Simulation summary

We ran hybrid DFT (HSE06) on FeBi2O6 (Pnnm) (at 5 GPa) and found that its calculated energy band gap is 0.0 eV.
We ran N12-SX on Cs2MgCdP2 (P-4m2) and found that its calculated energy band gap is 1.6 eV.
We ran optPBE-vdW on Zn2SiSe4 (Fd-3m) (on the lattice of Ni2SiSe4) and found that its calculated energy band gap is 0.0 eV.
When PCl₂ (P1̄) is calculated with GLLB-SC, the calculated energy band gap is 3.8 eV.
When Fe₃B₂ (P4/mbm) (at 3 GPa) is calculated with TASK, the calculated energy band gap is 0.0 eV.
We ran BLYP+D3(BJ) on In₄GaAsSb₄ (Imm2) (-0.8% biaxial strain in the (001) plane) and found that its calculated energy band gap is 0.0 eV.
We ran HISS on La₃Cu₂Sn₄ (C2/m) and found that its calculated energy band gap is 0.0 eV.
We ran DFT (r2SCAN) on Na₂TlInCl₄ (Imma) and found that its calculated energy band gap is 2.6 eV.
In experiments on unstrained BaMgF4 (Cmc21), the optical gap is 9.5 eV (absorption onset from transmission and excitation spectra). When barium magnesium fluoride (Cmcm) (+2% uniaxial strain along [010]) is calculated with DFT (PBEsol), the calculated energy band gap is 6.9 eV.
When cubic PTO is calculated with GW (G0W0 from PBE), the calculated energy band gap is 3.1 eV.
Experiment gives Xe (solid) at ambient pressure a band gap of 9.28 eV (Wannier exciton series limit, exciton absorption spectra). We ran HSE06+D3 on xenon (Fm3̄m) (at 4 GPa) and found that its calculated energy band gap is 7.6 eV.
In experiments on Bi2GeO5 (orthorhombic, Cmc21), the optical gap is 3.35 eV (powder, nanostructure, from absorption edge near 370 nm, nanosheet microflowers, UV-vis diffuse reflectance). When Bi₂GeO₅ (Cmc2₁) (+2% biaxial strain in the (100) plane, other dimensions held) is calculated with vdW-DF2, the calculated energy band gap is 2.4 eV.
When Ti₂Cu₃ (P4/nmm) is calculated with hybrid DFT (HSE06), the calculated energy band gap is 0.0 eV.
We ran hybrid DFT (HSE06) on Ni5Co2Pt4 (Cm) (on the lattice of Ni5Co2Cu4) and found that its calculated energy band gap is 0.0 eV.
When Nb2TiMo (P4/mmm) (+0.5% uniaxial strain along [001]) is calculated with DFT (PBEsol), the calculated energy band gap is 0.0 eV.
We ran PBEsol+SOC on Lu₂Mo₂C₃ (C2/m) (-1.5% biaxial strain in the (001) plane) and found that its calculated energy band gap is 0.0 eV.
We ran DFT (PBEsol) on LaMnPtGe₂ (I4̄m2) (-3% biaxial strain in the (001) plane, other dimensions held) and found that its calculated energy band gap is 0.0 eV.
We ran DFT (r2SCAN) on Zr3Ni4Ge4 (Immm) (+1.5% shear strain between [100] and [010]) and found that its calculated energy band gap is 0.0 eV.
In the lab, unstrained TaSe2 (phase not stated) shows a band gap of 0 eV (a metal, no gap). When 4Hc-tantalum diselenide (P6₃mc) (+1% biaxial strain in the (0001) plane, other dimensions held) is calculated with HSE06+D3(BJ), the calculated energy band gap is 0.0 eV.
We ran hybrid DFT (HSE06) on ScInGa₂O₆ (Imm2) and found that its calculated energy band gap is 4.1 eV.
We ran DFT (PBEsol) on KRhSe2 (R-3m) (+2% uniaxial strain along [0001]) and found that its calculated energy band gap is 0.7 eV.
We ran r2SCAN+D3(BJ) on C₅H₆N₂S₅ (P1̄) and found that its calculated energy band gap is 1.1 eV.
Experimentally, MgGeO3 (Pbca) has an optical gap of 5.68 eV (polycrystal, 295 K, diffuse reflectance). We ran HSE06+D3 on magnesium metagermanate (P2₁/m) and found that its calculated energy band gap is 5.2 eV.
When HfO2 (phase not stated) is measured, the band gap is 6.0 eV (gate oxide). When cotunnite HfO2 (Pnma) (+2% uniaxial strain along [010], other dimensions held) is calculated with hybrid DFT (HSE06), the calculated energy band gap is 5.1 eV.